monoclinic NaSbS2 by HSE06+D3 -> volume 22.3 Å³ per atom [expt.: NaSbS2 (P-1): volume 23.95 Å³/atom (diffraction)]
tetragonal WSi2 in I4/mmm by r2SCAN-L -> volume 13.5 Å³ per atom [expt.: volume 13.48 Å³/atom (diffraction)]
Mn3O4 in I41/amd by PBE+D3 (remark: D3 may have made this false) -> volume 11.1 Å³ per atom [expt.: volume 11.21 Å³/atom (diffraction)]
monoclinic VAg3O4 by revPBE -> volume 16.8 Å³ per atom [expt.: volume 14.55 Å³/atom (153 K, diffraction)]
Sn2Ir in Fm-3m by vdW-DF2 -> volume 24.7 Å³ per atom [expt.: volume 21.22 Å³/atom (diffraction)]
NiBaF4 in Cmc21 by r2SCAN+rVV10 -> volume 14.1 Å³ per atom [expt.: volume 14.59 Å³/atom (296 K, diffraction)]
Rb3Ti3O20P5 in Pca21 by rev-vdW-DF2 -> volume 13.9 Å³ per atom
alpha-BeH2 by rev-vdW-DF2 -> volume 7.8 Å³ per atom [expt.: volume 8.09 Å³/atom (diffraction)]
pyrite-type RuO2 by vdW-DF3-opt2 -> volume 9.5 Å³ per atom [expt.: RuO2 (P42/mnm): volume 10.46 Å³/atom (diffraction)]
GaZrPd2 in Fm-3m by PBE0 -> volume 16.4 Å³ per atom
Ba2SmInTe5 in Cmc21 by optB88-vdW -> volume 37.0 Å³ per atom [expt.: volume 35.76 Å³/atom (153 K, diffraction)]
TlSe-type TlS by r2SCAN+D4 -> volume 27.3 Å³ per atom [expt.: volume 25.76 Å³/atom (diffraction)]
scheelite-type WEuO4 by r2SCAN0 -> volume 14.5 Å³ per atom
AlFe3 in Fm-3m by DFT (LDA) -> volume 10.6 Å³ per atom
B20 AlPt by LAK -> volume 14.8 Å³ per atom
NaCl by MS2 -> volume 21.8 Å³ per atom [expt.: volume 22.42 Å³/atom (295 K, diffraction)]
rutile MgF2 in P42/mnm by vdW-DF3-opt2 -> volume 11.1 Å³ per atom [expt.: volume 10.87 Å³/atom (diffraction)]
AlB2-type YB2 by optB86b-vdW -> volume 12.0 Å³ per atom [expt.: volume 12.12 Å³/atom (diffraction)]
Mo3Sb7 in Im-3m by r2SCAN+rVV10 -> volume 22.0 Å³ per atom
barite-type KClO4 by revPBE+D3 -> volume 15.9 Å³ per atom [expt.: volume 14.80 Å³/atom (120 K, diffraction)]
orthorhombic perovskite ZrCaO3 by BLYP -> volume 13.5 Å³ per atom [expt.: volume 12.87 Å³/atom (diffraction)]
RbH3Se2O6 in P212121 by optB86b-vdW -> volume 13.5 Å³ per atom [expt.: volume 13.84 Å³/atom (diffraction)]
Ag2KPS4 in I-42m by vdW-DF2 -> volume 25.0 Å³ per atom [expt.: volume 22.56 Å³/atom (diffraction)]
CdDyCsSe3 in Cmcm by MS2 -> volume 31.5 Å³ per atom [expt.: volume 31.00 Å³/atom (153 K, diffraction)]